First-principles data

Task: estimate the r2SCAN result for LiCdSbF6 (space group P312).
Answer: mean Bader charge (Li) 0.92 e, mean Bader charge (Cd) 1.50 e, mean Bader charge (Sb) 2.30 e and mean Bader charge (F) -0.79 e

Q: What does r2SCAN give for the calcium lanthanum plutonium oxide CaLaPuO6 (space group P-31c)?
A: The volume is 15.6 Å³ per atom.

Q: What does r²SCAN+U give for the calcium titanium oxide CaTi2O4 (space group Cmcm)?
A: The electron mass (along c) is 1.5 m_e, the electron mass (along a) is 2.3 m_e and the electron mass (along b) is 4.1 m_e.

Task: estimate the r2SCAN result for LaMgSi3 (space group Cmcm).
Answer: field gradient Vzz (La) 4.09 ×10²¹ V/m², field gradient's asymmetry (La) 0.75, quadrupole coupling size (La) 20.3 MHz, highest NQR line (La) 4.10 MHz, field gradient Vzz (Mg) -0.94 ×10²¹ V/m² and field gradient's asymmetry (Mg) 0.34

Q: What does r²SCAN+rVV10 give for K6OCl4 (space group R-3c)?
A: The electron density of states mass is 0.47 m_e, the effective density of conduction states at 300 K is 8e+18 per cm³, the distance to the next conduction band is 1.46 eV, the hole mass is 21 m_e, the hole density of states mass is 16 m_e and the effective density of valence states at 300 K is 1.6e+21 per cm³.

Task: estimate the r2SCAN result for the titanium zinc tin nitride Ti4ZnSnN2 (space group P-6m2).
Answer: absorption of a small sphere in water (400 to 700 nm) 16 μm²/μm³ and absorption of a small sphere in water (700 to 1350 nm) 5.1 μm²/μm³

Q: What does r²SCAN+rVV10 give for Pa2SnS6 (space group C2/c)?
A: The elastic constant (C44) is 8.9 GPa, the elastic constant (C55) is 10.6 GPa, the elastic constant (C66) is 17.2 GPa, the elastic constant (C15) is -2.4 GPa, the elastic constant (C25) is -15.9 GPa and the elastic constant (C35) is -14.9 GPa.

Q: What does r²SCAN+rVV10 give for Na3Tl2I5 (space group R-3m)?
A: The electrons per atom (filled shells, Tl 6s) is 2.0, the band centre from the valence band top (filled shells, Tl 6s) is -4.12 eV, the electrons per atom (filled shells, Tl 6p) is 0.9, the electrons per atom (filled shells, I 5p) is 5.5 and the band centre from the valence band top (filled shells, I 5p) is -1.65 eV.

Q: What does r2SCAN give for Y2AsP (space group R-3m)?
A: The band centre from the Fermi level (filled shells, P 3p) is -2.33 eV.

Q: What does r2SCAN give for the calcium tungsten boride CaW2B6 (space group Immm)?
A: The states at the Fermi level per eV per atom of its element (Ca 3d) is 0.14, the states at the Fermi level per eV per atom of its element (W 5d) is 0.63 and the states at the Fermi level per eV per atom of its element (B 2p) is 0.17.

Task: estimate the r2SCAN result for intermetallic BaRhPdSn2 (space group P4/nmm).
Answer: states at the Fermi level per eV per atom of its element (Ba 5d) 0.43, states at the Fermi level per eV per atom of its element (Rh 4d) 0.41, states at the Fermi level per eV per atom of its element (Pd 4d) 0.22, states at the Fermi level per eV per atom of its element (Sn 5s) 0.046 and states at the Fermi level per eV per atom of its element (Sn 5p) 0.46

Q: What does r2SCAN give for hexagonal tricobalt nitride?
A: The electrons per atom (filled shells, Co 3d) is 7.7, the band centre from the Fermi level (filled shells, Co 3d) is -2.60 eV, the electrons per atom (filled shells, N 2p) is 4.3 and the band centre from the Fermi level (filled shells, N 2p) is -7.51 eV.

Task: estimate the r2SCAN result for CmSiBO5 (space group P31).
Answer: net moment 2.33 μB per formula unit and magnetisation 0.31 T

Task: estimate the r2SCAN result for Au3InSn2 (space group I4/mmm).
Answer: interband ε2 (0.5 eV) 59, interband ε2 (0.75 eV) 35, interband ε2 (1 eV) 25, interband ε2 (1.25 eV) 21, interband ε2 (1.5 eV) 24 and interband ε2 (2 eV) 19

Q: What does r2SCAN give for intermetallic Y2PtSn4 (space group Amm2)?
A: The resistivity times mean free path along worst axis is 50.4 ×10⁻¹⁶ Ω m².

Q: What does r2SCAN give for Ho2Si2O7 (space group Pnma)?
A: The mean Bader basin volume (Ho) is 13.0 Å³, the mean Bader basin volume (Si) is 2.8 Å³ and the mean Bader basin volume (O) is 15.2 Å³.

Task: estimate the r2SCAN result for intermetallic ZrVGa2 (space group Pnma).
Answer: electrons per atom (filled shells, Ga 4p) 2.3 and band centre from the Fermi level (filled shells, Ga 4p) -3.16 eV

Task: estimate the r2SCAN result for YbMn2Si2 (space group I4/mmm).
Answer: states at the Fermi level 0.56 per eV per atom

Task: estimate the r2SCAN result for LaBiO2Se (space group P21/m).
Answer: mean electron mass 0.93 electron masses

Task: estimate the r2SCAN result for RhPdZn6 (space group P4/mmm).
Answer: interband ε2 (3 eV) 10 and interband ε2 (5 eV) 7.7

Task: estimate the r2SCAN result for the iron aluminum boride Fe2AlB2 (space group P4/mbm).
Answer: site moments (Fe) 1.56 μB
Experiment gives Fe2AlB2 (orthorhombic Fe2AlB2 type, Cmmm) an ordered moment of 1 μB (powder, for Fe, magnetometry).

Q: What does r²SCAN+rVV10 give for the barium gallium telluride BaGa2Te4 (space group P4/nbm)?
A: The band centre from the valence band top (filled shells, Te 5s) is -10.30 eV, the electrons per atom (filled shells, Te 5p) is 4.5 and the band centre from the valence band top (filled shells, Te 5p) is -1.74 eV.

Task: estimate the r²SCAN+U+rVV10 result for the iron tin chloride FeSnCl4 (space group P21/c).
Answer: nearest neighbours (Fe–Cl) 2.38 Å and nearest neighbours (Sn–Cl) 2.63 Å

Q: What does r2SCAN give for the actinium zirconium oxide Ac5Zr2O12 (space group C2/m)?
A: The states at Fermi level with spin-orbit coupling is 0.56 per eV per atom.